First-principles data

Task: estimate the r2SCAN result for Mg₂SnSe₃ in Immm.
Answer: wavenumber of the lowest-lying optical phonon at the Brillouin zone centre (negative if imaginary) 63.03 cm^-1

Task: estimate the vdW-DF-cx result for Mg₂Co₃O₅ in I4̄m2.
Answer: cell volume per atom 11 Å³/atom

Task: estimate the r2SCAN result for lanthanum tantalate (LaTaO₄) in Pmn2₁ (using the LuTaO₄ cell parameters).
Answer: theoretical band gap 4.3 eV

Task: estimate the PBEsol result for a sheet of PtTe2 (+1% biaxial strain in its plane).
Answer: theoretical band gap 0.8 eV

Task: estimate the B3LYP result for Sc₂AsPO₈ in I4̄m2.
Answer: theoretical band gap 6.5 eV

Task: estimate the r2SCAN result for ordered Ta₀.₄Nb₀.₆N in P6̄m2.
Answer: wavenumber of the lowest-lying optical phonon at the Brillouin zone centre (negative if imaginary) 91.61 cm^-1

Q: What does PBE give for Pt2Ni2GeSi3 in Pm (-1.5% uniaxial strain along [100])?
A: The cell volume per atom is 14 Å³/atom.

Task: estimate the PBE result for Cu4ClI3 in Cm (+1.8% shear strain between [001] and [010]).
Answer: electron effective mass m* 0.16 m0

Q: What does PBEsol give for Ni₂CuSn in F4̄3m (under 1.5 GPa pressure)?
A: The lattice parameter along the a axis is 5.890 Å, the crystallographic density Dx is 9.740 g/cc and the average nearest-neighbor distance is 2.550 Å.

Task: estimate the PBEsol result for tetragonal zirconia (under 7.5 GPa pressure).
Answer: wavenumber of the lowest-lying optical phonon at the Brillouin zone centre (negative if imaginary) 146.9 cm^-1

Q: What does PBE give for HfTeF₂ in P4/mmm (biaxial ε∥ = +1%, (001) plane)?
A: The theoretical band gap is 0.2 eV.

Task: estimate the HSE06@PBE result for a free-standing 2D crystal of PtZrSSe₃.
Answer: theoretical minimum direct energy gap 1.694 eV

Q: What does SevenNet-0 (machine-learned potential) give for L12 MnPd₃ in Pm3̄m?
A: The cell volume per atom is 15 Å³/atom.
In the lab, MnPd3 (I4/mmm) shows a volume of 14.83 Å³/atom (diffraction).

Task: estimate the PBEsol result for KPb₂PCl₂ in P6̄m2 (under 6 GPa pressure).
Answer: volumetric strain -12.22 %

Q: What does PBEsol give for ordered PtGe₀.₁₂₅Si₀.₈₇₅ in Cm?
A: The cell volume per atom is 15 Å³/atom.

Task: estimate the HSEsol result for orthorhombic barium titanate (uniaxially strained by +1% along [010]).
Answer: theoretical minimum direct energy gap 4.464 eV
As measured, unstrained BaTiO3 (tetragonal, P4mm) has a smallest direct gap of 3.05 eV (single crystal, 298 K, from k^2 extrapolation, optical absorption edge).

Task: estimate the PBEsol+D3(BJ) result for potassium hexabromoselenate (K₂SeBr₆) in Fm3̄m (uniaxially strained by +1% along [110]) (remark: doubtful).
Answer: mh* (harmonic average over directions) 0.845 m0

Task: estimate the PBEsol result for Na₃Cl₂Br in I4/mmm (biaxial ε∥ = +1%, (110) plane) (remark: without LO-TO splitting).
Answer: highest optical phonon frequency at Γ 193 cm^-1

Task: estimate the PBEsol result for Ti₃Co₃Ge₂Si in P6̄ (biaxial ε∥ = +2%, (0001) plane).
Answer: cell volume per atom 13 Å³/atom

Task: estimate the PBE result for NiCu in P6̄m2 (remark: doubtful: it includes the strain energy of another functional's geometry).
Answer: enthalpy of formation 0.1 eV per atom

Q: What does PET-OMat-S (machine-learned potential) give for Co2NiSi6 in I4/mmm (-1% biaxial strain in the (100) plane)?
A: The cell volume per atom is 13 Å³/atom.

Q: What does PW91 give for BiTe in Fm-3m (+1.5% biaxial strain in the (110) plane, other dimensions held)?
A: The theoretical band gap is 0.0 eV.

Q: What does PBE give for a free-standing 2D crystal of ordered Mo₀.₂₅W₀.₇₅S₀.₅Se₁.₅ (+1% equibiaxial in-plane strain)?
A: The electron effective mass m* is 0.40 m0.

Q: What does MACE-MPA-0 (machine-learned potential) give for AlB₄N₄P in R3m?
A: The cell volume per atom is 8 Å³/atom.